First-principles data

SrTe2 [Pa-3, No. 205], (001)-oriented surface, 15.9 Å thick film by PBE -> ionization energy 5.02 eV
GaAl4P4As [Cm, No. 8], neutral vacant Al site (site 1 of 4), calculated in a cell of 30 atoms by HSE06 (remark: doubtful: the moment doesn't fit the electron count, so bands are partly filled on this k-mesh) -> calculated widest gap near the Fermi level 1.168 eV, calculated gap between filled and empty levels 0.000 eV, net spin moment of the cell 2 μB, largest spin moment on one atom 0.316 μB
In3AsSb2 [Imm2, No. 44], (010)-oriented surface, 6.8 Å thick film by HSE06 -> ionization energy 5.11 eV
gallium arsenide (GaAs), (110)-oriented film, roughly 8 Å in thickness, outermost As sites occupied by N by MS2 -> electron affinity 5.04 eV
Ag2InSn [P21/m, No. 11] by r2SCAN -> density of states within about 0.2 eV of the Fermi level 0.315 states/eV per atom
ZrGa3 [I4/mmm, No. 139], Al substitutional on Ga (site 2 of 2), 16.7% Al doping by RPBE -> density of states within about 0.4 eV of the Fermi level 0.326 states/eV per atom
InSn [C2/m, No. 12], (010)-oriented surface, 6.6 Å thick film by PBEsol -> work function 4.02 eV
TaWS3Se [P3m1] by r2SCAN+rVV10 -> density of states within about 0.4 eV of the Fermi level 0.362 states/eV per atom
MgMnS2 [Cm], (010) surface, 5.5 Å film by HSE06 (remark: not the ground state) -> electron affinity 3.21 eV
BaCaTiRuO6 [Pmmm] by PBE -> density of states within about 0.4 eV of the Fermi level 0.378 states/eV per atom
chalcopyrite copper indium diselenide, (110)-oriented surface, 6.2 Å thick film by PBEsol+D3(BJ) -> electron affinity 4.43 eV; vs experiment: CuInSe2 (I-42d): electron affinity 4.58 eV
Fe2GeSi [Pmn21, No. 31], (010)-oriented surface, 11.0 Å thick film by PBEsol -> net magnetic moment 0.80 μB/atom
tellurium (Te) [Pm-3m, No. 221] by r2SCAN -> volume 32.5 Å³/atom; vs experiment: Te (P3221): volume 33.77 Å³/atom (diffraction)
Cd2SeTe [P3m1, No. 156], (11-20)-oriented surface, 9.1 Å thick film by PBEsol (remark: doubtful: it includes the strain energy of another functional's geometry) -> surface energy 0.23 J/m2
rock-salt strontium sulfide [Fm-3m, No. 225], (001)-oriented surface, 17.9 Å thick film by HSE06@PBE -> electron affinity 1.79 eV
Ta3CN2 [Amm2, No. 38], (010)-oriented surface, 18.5 Å thick film by PET-MAD-S 1.6 (machine-learned potential) -> surface energy 3.06 J/m2
PbO-type iron telluride, two-dimensional crystal, 4L by PBE+D3(BJ) -> density of states within about 0.2 eV of the Fermi level 0.625 states/eV per atom, spin polarisation near the Fermi level 22.27 %, largest spin moment on one atom 1.983 μB
LaRu2P2 [I4/mmm, No. 139], Ag substitutional on Ru, 25% Ag doping by r2SCAN -> density of states within about 0.4 eV of the Fermi level 0.631 states/eV per atom
Ge2SSe [Pmc21], sheet, 2 layers by PBE -> calculated band gap 1.15 eV; vs experiment: bulk Ge2SSe (alloy, Pnma): band gap 1.38 eV (polarised absorption and photoreflectance)
NaCl-type lutetium bismuthide, (001)-oriented surface, 9.3 Å thick film by PBE -> mean distance to the nearest neighbour 3.048 Å, distance between the film's outermost nuclei 6.497 Å, shortest distance between two atoms 2.980 Å
AgCu5Sn2 [Amm2], Co substituting for Cu (site 1 of 3), 1 in 20 by r2SCAN (remark: doubtful: it includes the strain energy of another functional's geometry) -> substitution energy 0.70 eV
ζ-Fe2N-type CV2 by PBEsol -> lattice constant a 4.506 Å, lattice constant b 5.673 Å, lattice constant c 4.980 Å, density 5.944 g/cm³, mean distance to the nearest neighbour 1.990 Å, shortest distance between two atoms 1.990 Å; vs experiment: a = 4.567, b = 5.744, c = 5.026 Å (diffraction, on the paper's own axes); CV2 (hexagonal, P63/mmc): density 5.75 g/cm³ (theoretical)
Li2TaNbO6 [Amm2, No. 38], (010)-oriented surface, 10.0 Å thick film by PBE -> ionization energy 7.52 eV
Zr4Nb2C3N3 [Pm, No. 6] by PBEsol -> calculated band gap 0.00 eV